Calculated properties

| Formula | Space group | Case | Method | Mean atomic volume [Å^3/atom] | experiment |
|---|---|---|---|---|---|
| Zn2SiTe4 | #121 | - | r²SCAN | 31 | - |
| GeSi3 | #115 | -1.5% biaxial strain parallel to (001) | PET-OMAD-S (machine-learned potential) | 20 | - |
| ZnBAlS4 | #82 | - | GGA-PBEsol | 18 | - |
| Nb2MoCN2 | #38 | - | r²SCAN+SOC | 11 | - |
| Nb2CuCS2 | #156 | -1.5% biaxial strain parallel to (11-20) | PET-OMat-S (machine-learned potential) | 15 | - |
| PbGaAlS4 (lead gallium aluminum sulfide) | #125 | - | r²SCAN | 24 | - |
| LaPd2Al intermetallic | #166 | - | optB86b-vdW | 21 | - |
| K2AgRhF6 (potassium silver rhodium fluoride) | #225 | - | PET-MAD-S 1.6 (machine-learned potential) | 16 | - |
| BaSn3Pd | I4mm | - | optB88-vdW | 28 | - |
| CdSn4S5 (cadmium tin sulfide) | #79 | - | r²SCAN | 25 | - |
| rutile GeO2 | P42/mnm | +0.8% uniaxial strain along [001] | GGA-PBEsol | 9 | unstrained GeO2 (P42/mnm): volume = 9.26 Å³/atom (diffraction) |
| CsNaPdH2 (cesium sodium palladium hydride) | #107 | +0.75% biaxial strain parallel to (001) | r²SCAN+D3(BJ)-ATM | 22 | - |
| GeSi4 | C2/m | - | GFN1-xTB (tight binding) | 22 | - |
| GeSnS2Te2 | #156 | - | HSE06+D3(BJ) | 24 | - |
| MgGaPd2 intermetallic | #225 | - | GGA-PBEsol | 15 | - |
| PdNi4AlP (palladium nickel aluminum phosphide) | #123 | - | GGA-PBEsol | 12 | - |
| Rh4AlGaSi4 (rhodium aluminum gallium silicide) | #12 | - | PET-MAD-S 1.6 (machine-learned potential) | 14 | - |
| Sr2CuZn intermetallic | #38 | - | r²SCAN | 30 | - |
| ZnCd3Sb4P4 | #1 | - | SG4 | 24 | - |
| HfSi (hafnium silicide) | #63 | - | r²SCAN | 17 | HfSi (Pnma): volume = 16.97 Å³/atom (diffraction) |
| KRbHgTe (potassium rubidium mercury telluride) | #216 | - | WC | 36 | - |
| YScGe2 | Pm | - | AM05 | 20 | - |
| HfSnS2Se2 | P-3m1 | - | r²SCAN+rVV10 | 24 | - |
| NaScPb2O6 (sodium scandium lead oxide) | #146 | +1% biaxial strain parallel to (10-10) | r²SCAN | 13 | - |